Zn3MgS4 in #156, +1% biaxial strain in the (0001) plane by MACE-MPA-0+D3(BJ) (machine-learned potential) -> atomic volume 20.5 Å^3/atom
MgPbSe2 in #166, at 1 GPa by PET-MAD-S 1.6 (machine-learned potential) -> atomic volume 24.5 Å^3/atom
NbVSe4 in #65 by PBEsol -> atomic volume 21.2 Å^3/atom
cubic STO in #221, -1.2% biaxial strain in the (110) plane by MACE-MPA-0+D3(BJ) (machine-learned potential) -> atomic volume 11.8 Å^3/atom; vs expt.: unstrained SrTiO3 (Pm-3m): volume = 11.91 Å³/atom (diffraction)